Calculated properties

According to DFT (LDA), orthorhombic K₂CuF₄ in No. 69 (remark: not the ground state) has a volume of 14.0 Å³/atom. Experiment gives K2CuF4 (I4/mmm) a volume of 15.64 Å³/atom (diffraction).

At the rev-vdW-DF2 level, trigonal ZrTe₂ in No. 164 shows a density of states within about 0.2 eV of the Fermi level of 0.330 states/eV per atom and a mean Fermi velocity of 5.207 10⁵ m/s.

At the SevenNet-0 (machine-learned potential) level, cubic GeCoSi in No. 216 (remark: without LO-TO splitting) shows a top optical phonon of 266 cm-1.

At the WC level, L12 NiAu3 in Pm-3m shows a lowest optical phonon at the zone centre (negative if imaginary) of 101.6 cm⁻¹.

According to DFT-HSE06, tetragonal SnO₂ in No. 136 (fixed RuO₂ cell) has a computed smallest direct gap of 4.463 eV. In experiments on unstrained SnO2 (rutile, P42/mnm), the band gap is 3.8 eV (powder, UV-vis-NIR diffuse reflectance).

According to SevenNet-0 (machine-learned potential), monoclinic PbSiGe in No. 8 (remark: doubtful: it relaxed to a cell whose proportions differ from the given one's by over 8%) has a bulk modulus of 43 GPa.

At the r2SCANh level, NaAuO2 in C2/m shows a computed band gap of 2.45 eV.

According to DFT-PBE, Al5P4As in I-4 (-3% biaxial strain in the (001) plane) has a mean electron mass of 0.33 m_e.

At the GW (G0W0 from PBE) level, zinc-blende GaP in No. 216 shows a computed smallest direct gap of 2.701 eV. In experiments on GaP (F-43m), the smallest direct gap is 2.78 eV (298 K, at zone centre).

According to PET-OMat-S (machine-learned potential), monoclinic KSrAu₂Al₂ in No. 8 has a shear modulus (Hill average) of 18.59 GPa and a Young's modulus (Hill average) of 48.08 GPa.

At the PET-OMat-S (machine-learned potential) level, monoclinic B₅AlN₄P₂ in No. 8 (remark: without LO-TO splitting) shows a top optical phonon of 1350 cm-1.

At the PET-MAD-S 1.6 (machine-learned potential) level, monoclinic Pb₃Sn₂S₅ in No. 12 (sheared by +3.38% between the [100] and [010] axes) shows an energy relative to the unstrained cell of -6.519 meV/atom and a shear stress of 0.476 GPa.

According to vdW-DF-cx, rhombohedral Al₂NP in No. 160 ((0001) in-plane biaxial strain of +2.4%, no out-of-plane cell relaxation) has an energy relative to the unstrained cell of 12.97 meV/atom and a mean in-plane stress, positive in tension of 5.429 GPa.

At the DFT-r2SCAN level, rhombohedral FeCoNi₂ in No. 166 shows a density of states within about 0.2 eV of the Fermi level of 0.902 states/eV per atom, a mean Fermi velocity of 3.536 10⁵ m/s, a spin polarisation near the Fermi level of -71.10 % and a largest spin moment on one atom of 2.781 μB.

According to PET-OMat-S (machine-learned potential), orthorhombic Fe₄PtPdNi₂ in No. 25 has an energy of formation of -0.08 eV/atom.

According to DFT-r2SCAN, MoP in P-6m2 (+1.2% uniaxial strain along [11-20]) has a density of states within about 0.2 eV of the Fermi level of 0.391 states/eV per atom and a mean Fermi velocity of 6.133 10⁵ m/s.

According to DFT-PBE, hexagonal HCdOBr in No. 186 has a static permittivity of 9.3.

According to DFT-PBEsol, InScN2 in P-4m2 has an elastic constant C13 of 122.9 GPa, an elastic constant C33 of 166.1 GPa and an elastic constant C44 of 60.87 GPa.

At the DFT-PBE level, cubic ordered Al₀.₂₅In₀.₇₅N in No. 215 shows a density of 6.108 g/cm³, a mean distance to the nearest neighbour of 2.025 Å, a lattice constant a of 4.880 Å and a mean distance from the N site to its 4 nearest neighbours of 2.118 Å.

According to r2SCAN+D3(BJ), trigonal Hf₂ZrS₆ in No. 164 has a lattice constant a of 3.636 Å, a lattice constant c of 17.56 Å, a density of 5.289 g/cm³ and a mean distance to the nearest neighbour of 2.544 Å.

At the DFT-PBE level, Ga2AlAsSb2 in Imm2 (+4.5% shear strain between [001] and [100]) shows a mean distance to the nearest neighbour of 2.585 Å, a shortest distance from As to its first shell of neighbours of 2.513 Å and a longest distance from As to its first shell of neighbours of 2.561 Å.

At the DFT (LDA) level, hexagonal SnZnSe₂ in No. 187 shows a mean electron mass of 0.48 m_e.

According to PBE+D3(BJ), CdI2-type ZrSe₂ (fixed SnSe₂ cell) has a computed band gap of 0.18 eV. Experimentally, unstrained ZrSe2 (1T, P-3m1) has a band gap of 1.1 eV.

According to WC, trigonal Ti₃Ta₃Al₂C₄ in No. 164 ((0001) in-plane biaxial strain of +2.4%, no out-of-plane cell relaxation) has a density of states within about 0.4 eV of the Fermi level of 0.321 states/eV per atom.